tetragonal CsO2: theory against experiment

Volume. Calculations give 20.58 Å³/atom with DFT (LDA), 24.75 Å³/atom with PET-OMat-S (machine-learned potential), 24.43 Å³/atom with PBE0, 23.08 Å³/atom with DFT-r2SCAN, 23.46 Å³/atom with AM05, 23.63 Å³/atom with r2SCAN+D3, 24.49 Å³/atom with DFT-HSE06, 25.04 Å³/atom with PBE+D3, 24.39 Å³/atom with SevenNet-0 (machine-learned potential), 22.79 Å³/atom with HSEsol, 23.48 Å³/atom with r2SCANh, 22.75 Å³/atom with PET-MAD-S 1.6 (machine-learned potential), 22.25 Å³/atom with DFT-PBEsol and 22.53 Å³/atom with vdW-DF3-opt2. In the lab it is 24.55 Å³/atom (diffraction).

Density. Calculations give 3.954 g/cm³ with DFT-r2SCAN, 4.102 g/cm³ with DFT-PBEsol and 3.74 g/cm³ with DFT-PBE. In the lab it is 3.77 g/cm³ (tetragonal, 298 K).

Lattice constant c. Calculations give 7.252 Å with vdW-DF-cx, 7.251 Å with rev-vdW-DF2, 7.251 Å with DFT-r2SCAN, 7.35 Å with DFT-PBE, 7.225 Å with rVV10, 6.989 Å with DFT (LDA), 7.677 Å with RPBE, 7.285 Å with AM05, 7.255 Å with optB88-vdW, 7.293 Å with PBE+D3, 7.215 Å with vdW-DF3-opt2, 7.143 Å with DFT-PBEsol, 7.243 Å with optB86b-vdW and 7.399 Å with r2SCAN+D4. Measurements give 7.332 Å (290 K, time-of-flight neutron powder diffraction) and 7.35 Å (293 K, diffraction).

Lattice constant a. Calculations give 4.37 Å with DFT-r2SCAN, 4.646 Å with RPBE, 4.464 Å with DFT-PBE, 4.381 Å with r2SCAN+D3, 4.203 Å with DFT (LDA), 4.353 Å with rev-vdW-DF2, 4.413 Å with AM05, 4.346 Å with rVV10, 4.329 Å with vdW-DF3-opt2, 4.339 Å with optB86b-vdW, 4.405 Å with PBE+D3, 4.323 Å with DFT-PBEsol, 4.61 Å with revPBE and 4.556 Å with BLYP. In the lab it is 4.477 Å (diffraction), 6.25 Å (C11, CaC2 type, face-centred tetragonal cell), 6.29 Å (CaC2 type, larger face-centred tetragonal cell) and 6.28 Å (C11, face-centred tetragonal cell).

Formation energy. Calculations give -0.918 eV/atom with r2SCAN0, -0.915 eV/atom with DFT-PBEsol, -0.973 eV/atom with r2SCAN+D4, -1.043 eV/atom with rVV10, -0.888 eV/atom with revPBE, -0.873 eV/atom with PET-OMat (a learned potential that was trained on PBE), at its own relaxed structure and not DFT's, -0.807 eV/atom with MACE-MPA-0 (a learned potential that was trained on PBE), at its own relaxed structure and not DFT's, -1.12 eV/atom with DFT (LDA), -0.985 eV/atom with LAK, -0.868 eV/atom with DFT-PBE, -0.937 eV/atom with HSE06+D3, -0.85 eV/atom with PBE0, -0.942 eV/atom with DFT-r2SCAN and -0.841 eV/atom with DFT-HSE06. In the lab it is -286.2 kJ/mol, or -0.9888 eV/atom (formation enthalpy, single crystal, 298 K) and -68.3 kcal/mol, or -0.987 eV/atom (formation enthalpy, 298 K).

Highest zone-center phonon (calculated without LO-TO splitting). Calculations give 1176 cm⁻¹ with MACE-MPA-0 (machine-learned potential), 1192 cm⁻¹ with DFT-r2SCAN, 1111 cm⁻¹ with optB88-vdW, 1204 cm⁻¹ with DFT (LDA), 1158 cm⁻¹ with PET-OMat-S (machine-learned potential), 1189 cm⁻¹ with DFT-PBEsol, 1109 cm⁻¹ with SevenNet-l3i5 (machine-learned potential) and 1187 cm⁻¹ with PET-OMAD-S (machine-learned potential). Measurements give 1134 cm⁻¹ (powder, 295 K, Raman), 1137 cm⁻¹ (300 K, Raman) and 1136 cm⁻¹ (single crystal, Raman).